With DFT-PBEsol, we obtain for MnCaF₆ (Fm3̄m) a ΔE_f of -2.97 eV per atom.
With rSCAN, we obtain for Ge₄SiC (P3m1) (remark: doubtful: it includes the strain energy of another functional's geometry) a ΔE_f of 0.43 eV per atom.
With DFT-PBEsol, we obtain for Ti4C5 (I4/m) a ΔE_f of -0.05 eV per atom.
With DFT-r2SCAN, we obtain for GeZr₆C₆Sn (R3m) a ΔE_f of -0.21 eV per atom.
With DFT-r2SCAN, we obtain for ZnRu₂Ca₂ (Immm) a ΔE_f of -0.10 eV per atom.
In experiments on AlCu (C2/m), the formation enthalpy is -9.8 kcal/mol (298 K). Calculations on AlCu (P6̄m2) with DFT-PBEsol yield a ΔE_f of -0.01 eV per atom.
Calculations on LuAgRb₂F₆ (Fm3̄m) with DFT-PBEsol yield a ΔE_f of -2.87 eV per atom.
Calculations on AuTlRb₂H₆ (Fm3̄m) with DFT-PBEsol yield a ΔE_f of -0.09 eV per atom.
Calculations on PtCoMnV (Pmmm) with SevenNet-0 (machine-learned potential) (remark: doubtful: it relaxed to a cell whose proportions differ from the given one's by over 8%) yield a ΔE_f of -0.21 eV per atom.
With r²SCAN+D3(BJ), we obtain for LaInS3 (Cmc21) a ΔE_f of -1.62 eV per atom.
With WC, we obtain for Au4InGaAl2S8 (Amm2) (remark: doubtful: it includes the strain energy of another functional's geometry) a ΔE_f of -0.43 eV per atom.
With MS1, we obtain for CaNi4Sb2 (R-3m) (remark: doubtful: it includes the strain energy of another functional's geometry) a ΔE_f of -0.35 eV per atom.
Calculations on V₂SnTe₄ (C2/m) with DFT-r2SCAN (remark: doubtful: it includes the strain energy of another functional's geometry) yield a ΔE_f of -0.27 eV per atom.
Measurements on IrGe (Pnma) find a formation enthalpy of -66.2 kJ/mol (by direct synthesis calorimetry). Calculations on IrGe (Pnma) with AM05 (remark: doubtful: it includes the strain energy of another functional's geometry) yield a ΔE_f of -0.33 eV per atom.
With SevenNet-l3i5 (machine-learned potential), we obtain for NiTa₆As₂ (P6̄2m) a ΔE_f of -0.39 eV per atom.
Calculations on Pt₄Ca₅ (C2/m) with DFT (LDA) (remark: doubtful: it includes the strain energy of another functional's geometry) yield a ΔE_f of -0.81 eV per atom.
Calculations on Al₃Co₄Nb (I4/mmm) with SevenNet-l3i5 (machine-learned potential) yield a ΔE_f of -0.52 eV per atom.
Calculations on Al₅ZnSc₆ (Cmmm) with BEEF-vdW (remark: doubtful: it includes the strain energy of another functional's geometry) yield a ΔE_f of -0.45 eV per atom.
With SCAN, we obtain for TiCaCl₆ (R3̄) (remark: doubtful: it includes the strain energy of another functional's geometry) a ΔE_f of -2.15 eV per atom.
With DFT-HSE06, we obtain for GaAg₂Ca₃ (P4/mmm) a ΔE_f of -0.31 eV per atom.
With SOGGA, we obtain for Cu₂NiCo (P6̄m2) a ΔE_f of 0.09 eV per atom.
With DFT-r2SCAN, we obtain for CdCuCoCr (P4/nmm) (remark: doubtful: it includes the strain energy of another functional's geometry) a ΔE_f of 0.39 eV per atom.
With PET-OMat-S (machine-learned potential), we obtain for AlIrFe₆ (R3̄m) a ΔE_f of -0.12 eV per atom.
Calculations on Al₄Au₃AgO₈ (Imm2) with DFT (LDA) (remark: doubtful: it includes the strain energy of another functional's geometry) yield a ΔE_f of -2.26 eV per atom.
Calculations on Al₂Ga₂PAs₃ (P3m1) with PBEsol+D3 (remark: doubtful: it includes the strain energy of another functional's geometry) yield a ΔE_f of -0.40 eV per atom.
Calculations on AlYZn2 (Fm-3m) with OFR2 yield a ΔE_f of -0.31 eV per atom.
With r²SCAN+rVV10, we obtain for Ni₇PtMnFe₃ (Pmmm) a ΔE_f of -0.18 eV per atom.
Calculations on InGeP (Cm) with DFT-r2SCAN yield a ΔE_f of 0.14 eV per atom.
Calculations on CuTa₂ (Fmmm) with MACE-MPA-0 (machine-learned potential) yield a ΔE_f of 0.06 eV per atom.
Calculations on SnIn₃Ag₂ (C2/m) with rSCAN yield a ΔE_f of 0.08 eV per atom.
With MS0, we obtain for ZnPb₃S₄ (Pmm2) (remark: doubtful: it includes the strain energy of another functional's geometry) a ΔE_f of -0.46 eV per atom.
With r²SCAN+D3(BJ), we obtain for C₉H₇N₃OSe (P1̄) a ΔE_f of -0.11 eV per atom.